Calculated properties

Calculations on Mn₃NbTaTi [I4/mmm] with LDA yield a magnetization M of 0.00 μB/atom.
With r²SCAN+rVV10, we obtain for the (11-20) surface of PdNi5 [P-3m1] (7.6 Å film) a magnetization M of 0.68 μB/atom.
Calculations on the Cu₄Ni₃Co (112̄0) surface [R3m] (d_slab = 4.9 Å) with GGA-PBEsol yield a magnetization M of 0.39 μB/atom.
Calculations on the (100) surface of Co3Ag2Cu2 [I4mm] (4.0 Å film) with HSE yield a magnetization M of 0.90 μB/atom.
With BEEF-vdW, we obtain for the (001) surface of CsTiTe2 [C2/c] (11.8 Å film) a magnetization M of 0.25 μB/atom.
Calculations on a (111) film of CoPt3 (about 11 Å thick, with Fe for the outermost Co) with LDA yield a magnetization M of 0.80 μB/atom.
Calculations on the RhSrF₆ (112̄0) surface [R3̄m] (d_slab = 3.6 Å) with r²SCAN+D3(BJ) yield a magnetization M of 0.12 μB/atom.
Calculations on ReKF₆ [R3̄m] with r²SCAN yield a magnetization M of 0.25 μB/atom.
With GGA-PBEsol, we obtain for a film with its surfaces parallel to the (100) planes of NiFeCaAs₂ (about 8 Å thick, with antimony in place of the outermost arsenic) a magnetization M of 0.37 μB/atom.
Calculations on the ZnNi₂Mn (1 1 0) surface [Fm3̄m] (d_slab = 8.0 Å) with r²SCAN yield a magnetization M of 1.21 μB/atom.
With r²SCAN, we obtain for the Ni₄PtFeMn₄ (1 1 0) surface [P4mm] (d_slab = 8.2 Å) a magnetization M of 2.22 μB/atom.
With rVV10, we obtain for PtPdRuO₆ [P312] a magnetization M of 0.22 μB/atom.
Calculations on Cd₂EuSb₂ [P3̄m1] with HSE yield a magnetization M of 1.40 μB/atom. When Cd2EuSb2 (P-3m1) is measured, the saturation moment per atom is 1.39 μB (trigonal layered, CaAl2Si2 type, single crystal, 1.8 K, SQUID magnetization).
Calculations on VBaO₃ [R3̄m] with r²SCAN+D3(BJ) yield a magnetization M of 0.20 μB/atom.
With r²SCAN, we obtain for SnIn₄AlMn₆Zr [P6̄m2] a magnetization M of 1.59 μB/atom.
Calculations on the (112̄0) face of manganese(II) selenide (MnSe) [P6₃/mmc] (d_slab = 9.4 Å) with HISS (remark: not the ground state) yield a magnetization M of 2.50 μB/atom.
With GGA-PBEsol, we obtain for scheelite-type dysprosium vanadate a magnetization M of 0.83 μB/atom.
With GGA-PBEsol, we obtain for the VCsSSe₂ (0 1 0) surface [P1̄] (d_slab = 6.6 Å) a magnetization M of 0.00 μB/atom.
With PBEsol+SOC, we obtain for AlNiCo₂ [I4̄m2] a magnetization M of 0.65 μB/atom.
Calculations on the TiLaGe (1 0 0) surface [P4/nmm] (d_slab = 4.1 Å) with HSE yield a magnetization M of 0.42 μB/atom.
Calculations on AlRuBa₂O₆ [Fm3̄m] with LDA (remark: not the ground state) yield a magnetization M of 0.22 μB/atom.
Calculations on the CoIr₃ (1 0 0) surface [Imm2] (d_slab = 4.0 Å) with r²SCAN yield a magnetization M of 0.96 μB/atom.
With HISS, we obtain for CuFeSb₂Te₂ [Pmc2₁] (remark: not the ground state) a magnetization M of 0.50 μB/atom.
With GGA-PBEsol, we obtain for the (001) surface of Hf2CoN2 [I4/mmm] (5.8 Å film) a magnetization M of 0.16 μB/atom.